Computed values

Q: What does HSE06 give for orthorhombic zirconium molybdate (+1% uniaxial deformation along [010])?
A: The computed E_gap is 4.65 eV.

Task: estimate the HSE12+SOC result for TiPdGe (No. 189).
Answer: computed E_gap 0.00 eV

Q: What does MS1 give for Pt2Te2SeS (Pm)?
A: The computed E_gap is 0.00 eV.

Q: What does HSE12 give for Ti6Ru2CoNiCu2 (No. 107)?
A: The computed E_gap is 0.00 eV.

Task: estimate the r²SCAN result for RbMgAgTe2 (No. 119) (at the lattice parameters of CsMgAgTe2).
Answer: computed E_gap 1.91 eV

Task: estimate the HSE06 result for V3B4 (No. 71) (at the lattice parameters of Ti3B4).
Answer: computed E_gap 0.00 eV

Task: estimate the TPSS result for LuBiO3 (No. 148) (external pressure of 4 GPa).
Answer: computed E_gap 2.57 eV

Q: What does HSE06 give for LaPtAs (P63/mmc)?
A: The computed E_gap is 0.00 eV.

Q: What does HLE17 give for Mo3CuAl2 (No. 10)?
A: The computed E_gap is 0.00 eV.

Task: estimate the HISS result for tungsten thiotetrachloride (WSCl4) (No. 2) (external pressure of 1.5 GPa).
Answer: computed E_gap 3.08 eV

Q: What does HSE06 give for Pb4SSeTe2 (R-3m)?
A: The computed E_gap is 1.00 eV.

Q: What does PBEsol0 give for Zn4CdS5 (No. 119)?
A: The computed E_gap is 3.52 eV.
In the lab, Zn4CdS5 (alloy, F-43m) shows a band gap of 3.25 eV (film, 190 nm, optical absorption).

Q: What does rSCAN give for BaSrAsI (No. 160) (-1.6% (11-20) biaxial strain)?
A: The computed E_gap is 1.58 eV.

Task: estimate the PBEsol result for Li2O (Pnma) (+1.6% uniaxial strain along [100]).
Answer: computed E_gap 5.62 eV
As measured, unstrained Li2O (Fm-3m) has a band gap of 8.0 eV.

Q: What does LDA give for NaAu (Fm-3m)?
A: The computed E_gap is 0.72 eV.

Q: What does optB86b-vdW give for YbHgSn (P63mc) (+2% biaxial strain in the (0001) plane, other dimensions held) (remark: 4f levels left out)?
A: The computed E_gap is 0.00 eV.

Q: What does PBE0-1/3 give for Ba3Y4O9 (R-3) (on the lattice of Ba3In4O9)?
A: The computed E_gap is 6.90 eV.
In the lab, unstrained Ba3Y4O9 (R3) shows a band gap of 5.59 eV (powder, diffuse reflectance).

Task: estimate the HISS result for rocksalt zirconium nitride.
Answer: computed E_gap 0.00 eV
Experimentally, it has a band gap of 0 eV (NaCl type, a metal, no gap).

Task: estimate the HSE06 result for Co2RhNi3Cd6 (No. 71) (at the lattice parameters of Co2RhNi3Zn6).
Answer: computed E_gap 0.00 eV

Task: estimate the OFR2 result for AgAl (No. 63).
Answer: computed E_gap 0.00 eV

Task: estimate the PBEsol result for PbCd2ZnSe4 (Pm) (+2.4% biaxial strain in the (001) plane, other dimensions held).
Answer: computed E_gap 0.45 eV

Q: What does HSE06 give for zincblende zinc sulfide?
A: The computed E_gap is 3.38 eV.
Experimentally, it has a band gap of 3.54 eV (zincblende, 300 K, direct).

Task: estimate the r2SCANh result for CaGeO3 (Cmcm).
Answer: computed E_gap 4.37 eV

Q: What does mBEEF give for Ti6GaAs2 (P-62m)?
A: The computed E_gap is 0.00 eV.